DFT results

[PBEsol on HSE06 bands + SOC] GeSi2 (I-4m2), +2.4% uniaxial strain parallel to [001] (remark: doubtful): one-third of the trace of the electron mobility tensor at 300 K = 1430 cm² V⁻¹ s⁻¹, electron mobility μ_e in the loading direction at T = 300 K = 1930 cm² V⁻¹ s⁻¹, average electron mobility perpendicular to the stress at 300 K = 1180 cm² V⁻¹ s⁻¹
[PBEsol on HSE06 bands + SOC] SiS2 (P42/nmc): one-third of the trace of the electron mobility tensor at 300 K = 200.3 cm² V⁻¹ s⁻¹, in-plane (basal) electron mobility at 300 K = 261.0 cm² V⁻¹ s⁻¹, c-axis electron mobility μ_n (300 K) = 78.88 cm² V⁻¹ s⁻¹, isotropically averaged hole mobility (T = 300 K) = 18.46 cm² V⁻¹ s⁻¹, 300 K ab-plane hole mobility μ_h = 27.68 cm² V⁻¹ s⁻¹, hole mobility parallel to c at T = 300 K = 0.005 cm² V⁻¹ s⁻¹
[PBEsol on HSE06 bands + SOC] GaAl2P2Sb (I-4m2): one-third of the trace of the electron mobility tensor at 300 K = 354.5 cm² V⁻¹ s⁻¹, in-plane (basal) electron mobility at 300 K = 483.5 cm² V⁻¹ s⁻¹, c-axis electron mobility μ_n (300 K) = 96.35 cm² V⁻¹ s⁻¹, isotropically averaged hole mobility (T = 300 K) = 585.6 cm² V⁻¹ s⁻¹, 300 K ab-plane hole mobility μ_h = 712.7 cm² V⁻¹ s⁻¹, hole mobility parallel to c at T = 300 K = 331.4 cm² V⁻¹ s⁻¹
[PBEsol on HSE06 bands + SOC] ZnLiP (P63mc): one-third of the trace of the electron mobility tensor at 300 K = 130.8 cm² V⁻¹ s⁻¹, in-plane (basal) electron mobility at 300 K = 116.5 cm² V⁻¹ s⁻¹, c-axis electron mobility μ_n (300 K) = 159.4 cm² V⁻¹ s⁻¹, isotropically averaged hole mobility (T = 300 K) = 244.8 cm² V⁻¹ s⁻¹, 300 K ab-plane hole mobility μ_h = 110.5 cm² V⁻¹ s⁻¹, hole mobility parallel to c at T = 300 K = 513.4 cm² V⁻¹ s⁻¹ [lab value: ZnLiP (F-43m): electron mobility = 5.7 cm²/(V s), electron mobility = 25 cm²/(V s) (1e+16 carriers per cm³, 295 K, Hall mobility, Hall effect), hole mobility = 25 cm²/(V s), hole mobility = 25 cm²/(V s) (295 K, Hall mobility, van der Pauw Hall effect)]
[PBEsol on HSE06 bands + SOC] CdGeN2 (I-42d): one-third of the trace of the electron mobility tensor at 300 K = 856.2 cm² V⁻¹ s⁻¹, in-plane (basal) electron mobility at 300 K = 879.3 cm² V⁻¹ s⁻¹, c-axis electron mobility μ_n (300 K) = 810.1 cm² V⁻¹ s⁻¹, electron mobility at 300 K averaged over directions in the strained plane = 879.3 cm² V⁻¹ s⁻¹, 300 K electron mobility, perpendicular to the plane of strain = 810.1 cm² V⁻¹ s⁻¹, isotropically averaged hole mobility (T = 300 K) = 27.61 cm² V⁻¹ s⁻¹
[PBEsol on HSE06 bands + SOC] AlBAs2 (R3m): one-third of the trace of the electron mobility tensor at 300 K = 422.1 cm² V⁻¹ s⁻¹, in-plane (basal) electron mobility at 300 K = 397.9 cm² V⁻¹ s⁻¹, c-axis electron mobility μ_n (300 K) = 470.5 cm² V⁻¹ s⁻¹, electron mobility μ_e in the loading direction at T = 300 K = 397.9 cm² V⁻¹ s⁻¹, average electron mobility perpendicular to the stress at 300 K = 434.2 cm² V⁻¹ s⁻¹
[PBEsol on HSE06 bands + SOC] ordered Mg0.5Zn0.5S (P-4m2), biaxially strained by -1% in the (001) plane: one-third of the trace of the electron mobility tensor at 300 K = 311.1 cm² V⁻¹ s⁻¹, electron mobility at 300 K averaged over directions in the strained plane = 312.7 cm² V⁻¹ s⁻¹, 300 K electron mobility, perpendicular to the plane of strain = 308.1 cm² V⁻¹ s⁻¹, isotropically averaged hole mobility (T = 300 K) = 23.10 cm² V⁻¹ s⁻¹, mean in-plane hole mobility at 300 K (plane of strain) = 25.14 cm² V⁻¹ s⁻¹, hole mobility μ_h normal to the plane of strain at 300 K = 19.02 cm² V⁻¹ s⁻¹
[PBEsol on HSE06 bands + SOC] B3 AlP, biaxially strained by +1% in the (110) plane: one-third of the trace of the electron mobility tensor at 300 K = 525.8 cm² V⁻¹ s⁻¹, electron mobility at 300 K averaged over directions in the strained plane = 554.6 cm² V⁻¹ s⁻¹, 300 K electron mobility, perpendicular to the plane of strain = 468.3 cm² V⁻¹ s⁻¹, isotropically averaged hole mobility (T = 300 K) = 188.2 cm² V⁻¹ s⁻¹, mean in-plane hole mobility at 300 K (plane of strain) = 87.15 cm² V⁻¹ s⁻¹, hole mobility μ_h normal to the plane of strain at 300 K = 390.4 cm² V⁻¹ s⁻¹ [lab value: unstrained AlP (zincblende, F-43m): electron mobility = 80 cm²/(V s) (300 K, intrinsic)]
[PBEsol on HSE06 bands + SOC] wurtsalt ZrZnN2 (P3m1), under an applied pressure of 10 GPa: one-third of the trace of the electron mobility tensor at 300 K = 12.27 cm² V⁻¹ s⁻¹, in-plane (basal) electron mobility at 300 K = 17.56 cm² V⁻¹ s⁻¹, c-axis electron mobility μ_n (300 K) = 1.685 cm² V⁻¹ s⁻¹, isotropically averaged hole mobility (T = 300 K) = 130.6 cm² V⁻¹ s⁻¹, 300 K ab-plane hole mobility μ_h = 161.4 cm² V⁻¹ s⁻¹, hole mobility parallel to c at T = 300 K = 69.12 cm² V⁻¹ s⁻¹
[PBEsol on HSE06 bands + SOC] ZnCdSeTe (R3m), biaxially strained by +0.8% in the (10-10) plane: one-third of the trace of the electron mobility tensor at 300 K = 846.8 cm² V⁻¹ s⁻¹, electron mobility at 300 K averaged over directions in the strained plane = 850.6 cm² V⁻¹ s⁻¹, 300 K electron mobility, perpendicular to the plane of strain = 839.2 cm² V⁻¹ s⁻¹, isotropically averaged hole mobility (T = 300 K) = 134.7 cm² V⁻¹ s⁻¹, mean in-plane hole mobility at 300 K (plane of strain) = 96.86 cm² V⁻¹ s⁻¹, hole mobility μ_h normal to the plane of strain at 300 K = 210.4 cm² V⁻¹ s⁻¹
[PBEsol on HSE06 bands + SOC] GeSiC2 (P-6m2), -1% uniaxial strain along [11-20]: one-third of the trace of the electron mobility tensor at 300 K = 160.5 cm² V⁻¹ s⁻¹, electron mobility μ_e in the loading direction at T = 300 K = 221.9 cm² V⁻¹ s⁻¹, average electron mobility perpendicular to the stress at 300 K = 129.8 cm² V⁻¹ s⁻¹, isotropically averaged hole mobility (T = 300 K) = 62.67 cm² V⁻¹ s⁻¹, μ_h along the stress axis at 300 K = 87.79 cm² V⁻¹ s⁻¹, mean hole mobility transverse to the applied stress at 300 K = 50.11 cm² V⁻¹ s⁻¹
[PBEsol on HSE06 bands + SOC] 1T-HfS2, +1.5% uniaxial strain parallel to [11-20] (remark: doubtful): one-third of the trace of the electron mobility tensor at 300 K = 26.24 cm² V⁻¹ s⁻¹, electron mobility μ_e in the loading direction at T = 300 K = 26.20 cm² V⁻¹ s⁻¹, average electron mobility perpendicular to the stress at 300 K = 26.26 cm² V⁻¹ s⁻¹, isotropically averaged hole mobility (T = 300 K) = 21.40 cm² V⁻¹ s⁻¹, μ_h along the stress axis at 300 K = 9.283 cm² V⁻¹ s⁻¹, mean hole mobility transverse to the applied stress at 300 K = 27.46 cm² V⁻¹ s⁻¹